Experiment gives CoPt (P4/mmm) a net moment of 1.2 μB/atom. We ran DFT-r2SCAN on L10 CoPt in P4/mmm, No. 123 and found that its net magnetization is 1.23 μ_B/atom.

When monoclinic Ca2Cu3Si5 in Pm, No. 6 is calculated with DFT-r2SCAN, the net magnetization is 0.00 μ_B/atom.